First-principles data

PBEsol+D3 gives Cs2SrCdCl6 (Fm-3m) a calculated Eg^dir of 4.284 eV.
HSEsol gives lanthanum oxyselenide (P-3m1) (at 1 GPa) a calculated Eg^dir of 3.564 eV.
DFT-HSE06 gives Rb2HgSnTe4 (I-42m) a calculated Eg^dir of 1.064 eV.
DFT-HSE06 predicts that Ga3P2Sb (Cm) has a calculated Eg^dir of 0.627 eV. Experimentally, Ga3P2Sb (alloy, F-43m) has a band gap of 1.65 eV (film).
DFT-PBEsol gives zinc-blende beryllium selenide (F-43m) (+1.2% biaxial strain in the (111) plane) a calculated Eg^dir of 4.062 eV. In experiments on unstrained BeSe (zincblende, F-43m), the smallest direct gap is 5.5 eV (direct gap at zone centre).
DFT-HSE06 gives MgCd3S3Te (Pmn21) a calculated Eg^dir of 2.353 eV.
DFT-r2SCAN predicts that Li2Al2SSe3 (C2) has a calculated Eg^dir of 3.603 eV.
TM predicts that Ba2SrO3 (Cmcm) (at 4.5 GPa) has a calculated Eg^dir of 2.550 eV.